First-principles data

Task: estimate the PBEsol result for CuZr (space group Pm-3m).
Answer: density of states within about 0.2 eV of the Fermi level 1.360 states/eV per atom, mean Fermi velocity 2.983 10⁵ m/s and energy relative to the Cm structure 31.83 meV/atom

Q: What does PBE give for Ga3Ni2 (space group P-3m1)?
A: The volume is 14.2 Å³ per atom.
As measured, it has a volume of 13.89 Å³/atom (diffraction).

Q: What does PW91 give for VZrN$_{2}$ (space group P$\bar{6}$m2) (remark: doubtful: it includes the strain energy of another functional's geometry)?
A: The formation energy is -1.25 eV per atom.

Q: What does PBE give for TiZrGeSi$_{3}$ (space group C2) ((001) plane strained biaxially by -3%, remaining dimensions unchanged)?
A: The mean distance to the nearest neighbour is 2.606 Å, the shortest distance from Ti to its first shell of neighbours is 2.631 Å and the longest distance from Ti to its first shell of neighbours is 3.284 Å.

Q: What does PBEsol give for InCuNi (space group P3m1)?
A: The density of states within about 0.2 eV of the Fermi level is 0.520 states/eV per atom.

Q: What does PBE give for ScLiBa$_{2}$O$_{4}$ (space group P4/mmm) (biaxially strained by -1% in the (001) plane)?
A: The calculated smallest direct gap is 1.982 eV.

Task: estimate the PBE result for InMg$_{5}$ (space group R32).
Answer: density of states within about 0.2 eV of the Fermi level 0.422 states/eV per atom

Task: estimate the PBEsol result for Cu$_{3}$TiO$_{4}$ (space group P2/m) (P = 1.5 GPa).
Answer: volume 11.1 Å³ per atom

Task: estimate the PBEsol result for HfNbC2 (space group P4/mmm).
Answer: bulk modulus 288 GPa

Q: What does r2SCAN give for ordered Ga$_{0.5}$Al$_{0.5}$N (space group P3m1)?
A: The density is 4.752 g/cm³, the mean distance to the nearest neighbour is 1.906 Å, the lattice constant a is 3.143 Å, the lattice constant c is 5.093 Å and the mean distance from the N site to its 4 nearest neighbours is 1.920 Å.

Task: estimate the LDA result for rock-salt lanthanum monosulfide (space group Fm$\bar{3}$m).
Answer: volume 24.2 Å³ per atom
Experimentally, it has a volume of 24.24 Å³/atom (diffraction).

Task: estimate the CHGNet 0.3.0 (machine-learned potential) result for ScGa$_{2}$InN$_{4}$ (space group P3m1) (uniaxial strain ∥ [0001]: +0.5%).
Answer: volume 13.5 Å³ per atom

Task: estimate the PBE result for Sn$_{2}$Ni$_{8}$ZrBa (space group Cmmm) (uniaxial strain ∥ [100]: -2.25%).
Answer: density of states within about 0.4 eV of the Fermi level 0.957 states/eV per atom, energy relative to the unstrained cell 3.269 meV/atom and uniaxial stress, positive in tension -2.762 GPa

Q: What does rSCAN give for CdI2-type magnesium iodide (+3.38% shear, axes [1$\bar{1}$00] and [11$\bar{2}$0])?
A: The calculated smallest direct gap is 4.426 eV.

Task: estimate the PBEsol result for Zr$_{2}$SrBaO$_{6}$ (space group P4/mmm) (biaxially strained by -1.5% in the (001) plane).
Answer: electron effective mass 0.48 electron masses

Q: What does GW (G₀W₀@PBE) give for InPS$_{2}$Te$_{2}$ (space group C2) (biaxially strained by -2% in the (001) plane)?
A: The calculated smallest direct gap is 0.923 eV.

Q: What does optB88-vdW give for NbVSi2 (space group Pmmm)?
A: The volume is 14.8 Å³ per atom.

Task: estimate the PBE+D3 result for SbB$_{5}$P$_{6}$ (space group Amm2).
Answer: density of states within about 0.4 eV of the Fermi level 0.283 states/eV per atom

Q: What does LDA give for PtPdSi2 (space group P21/m) (-3% biaxial strain in the (001) plane)?
A: The density of states within about 0.2 eV of the Fermi level is 0.260 states/eV per atom.

Q: What does EAM (force field) give for Ta3Mo (space group P4/mmm)?
A: The volume is 17.3 Å³ per atom.

Task: estimate the PBEsol result for TiHfPb$_{2}$O$_{6}$ (space group P4/mmm) (P = 9 GPa).
Answer: hole mass (harmonic mean over directions) 0.399 m_e

Task: estimate the PBEsol result for alpha-sodium disulfide (uniaxial strain ∥ [11$\bar{2}$0]: +3%).
Answer: mean transverse strain -0.697 %

Task: estimate the PET-OMat-S (machine-learned potential) result for ordered Ge$_{0.25}$Si$_{0.75}$O$_{2}$ (space group P2/m) (uniaxial [100] strain of -2.4%, laterally clamped).
Answer: energy relative to the unstrained cell 5.702 meV/atom and uniaxial stress, positive in tension -9.237 GPa

Task: estimate the r2SCAN result for AgCuN$_{2}$O$_{4}$ (space group Cm) (remark: doubtful).
Answer: electron effective mass 2.51 electron masses